Calculated properties

* Rb2SeCl4IBr in I4mm, +1.5% shear strain between [100] and [001]: DFT (PBEsol) computed E_g 1.67 eV
* trigonal Mo₂ZrSiC₄ in P3m1, ε_biax = -1% in the (10-10) plane: TPSS near-Fermi-level density of states (DOS, window half-width ≈ 0.2 eV) 0.337 states/eV per atom
* tetragonal AuNi in P4/nmm: HISS (remark: doubtful: the cell isn't fully relaxed) net magnetic moment μ 0.54 μ_B/atom
* BaSrTi2N4 in I-4: r2SCAN meta-GGA heat of formation -1.47 eV atom⁻¹
* tetragonal AgZr₄Mg in P4/mmm: DFT (PBEsol) ρλ perpendicular to the c-axis 10.52 10⁻¹⁶ Ω m², out-of-plane (c-axis) ρλ product 15.21 10⁻¹⁶ Ω m², Poisson's ratio (Voigt–Reuss–Hill average) 0.323, speed of sound (longitudinal, polycrystalline) 4.191 km/s, transverse acoustic velocity v_T in polycrystalline form 2.143 km/s, elastic Debye temperature θ_D 257.6 K
* cubic SnPdLuLi in F-43m: SG4 elastic stiffness constant C44 78.76 GPa, Poisson's ratio (Voigt–Reuss–Hill average) 0.258, speed of sound (longitudinal, polycrystalline) 4.247 km/s, transverse acoustic velocity v_T in polycrystalline form 2.426 km/s, elastic Debye temperature θ_D 307.4 K
* lonsdaleite germanium: DFT (PBEsol) (remark: without LO-TO splitting) ω_max(Γ) 285 cm^-1 [expt.: highest zone-centre phonon 299 cm⁻¹ (4-layer polytype, powder, Raman)]
* RhCu2Ga in P4/mmm, +1% uniaxial strain along [110]: r2SCAN meta-GGA mean atomic volume 12.7 A^3/atom
* ZrTiAg2In2 in P-4m2: SG4 mean atomic volume 21.2 A^3/atom
* tetragonal VGeSi in I4mm: DFT (PBEsol) (remark: without LO-TO splitting) ω_max(Γ) 335 cm^-1
* Mg2Pb3S5 in R-3m: HSE06 hybrid DFT computed E_g 0.74 eV
* tetragonal InZn₂AgS₄ in I-42m: DFT (PBEsol) (remark: doubtful) relative permittivity ε_r (electronic contribution, averaged over directions) 7.111, average lattice thermal conductivity at 300 K 4.979 W/m-K, phonon thermal conductivity κ_ph in the plane normal to c at 300 K 5.038 W/m-K, κ_L,c(300 K) 4.862 W/m-K, isotopically pure lattice thermal conductivity κ_pure at 300 K, averaged over x, y and z 5.050 W/m-K, long-wavelength refractive index n_∞ averaged over polarisation directions 2.667
* tetragonal ordered MgS₀.₅Se₀.₅ in I-42d: DFT (PBEsol) computed E_g 2.82 eV
* ScAs3S6 in R3m: r²SCAN+D3(BJ) wavenumber of the lowest-lying optical phonon at the Brillouin zone centre (negative if imaginary) -40.85 cm^-1
* trigonal VInCaF₆ in P312, under uniaxial strain of -2.25% in the [0001] direction, other dimensions fixed: WC highest spin moment of any atom 1.809 μB
* rhombohedral HfGe₃Si₂N₈ in R3m: PET-OMat-S (machine-learned potential) elastic stiffness constant C44 87.44 GPa, Poisson's ratio (Voigt–Reuss–Hill average) 0.291, speed of sound (longitudinal, polycrystalline) 7.601 km/s, transverse acoustic velocity v_T in polycrystalline form 4.125 km/s, elastic Debye temperature θ_D 629.9 K